r2SCAN predicts that CrZr₇O₁₆ (P1, #1) has a volume of 11.6 Å³/atom.
r2SCAN predicts that Hf₃TaFe₈ (P3m1, #156) has a volume of 14.3 Å³/atom.
r2SCAN predicts that colquiriite-type LiSAF has a volume of 12.7 Å³/atom.
r2SCAN predicts that Y₆Se₃S₂ (R3̄m, #166) has a volume of 24.1 Å³/atom.
r2SCAN+rVV10 predicts that GeAs₄Se₈ (F4̄3m, #216) has a volume of 25.4 Å³/atom.
r2SCAN gives NbCoSn (F4̄3m, #216) a volume of 17.4 Å³/atom. As measured, it has a volume of 17.57 Å³/atom (diffraction).
r2SCAN gives Ti₃PbC₂ (P6₃/mmc, #194) (ISPIN = 1) a volume of 13.7 Å³/atom.
r2SCAN predicts that HfNi₂Si₂ (I4/mmm, #139) has a volume of 13.3 Å³/atom.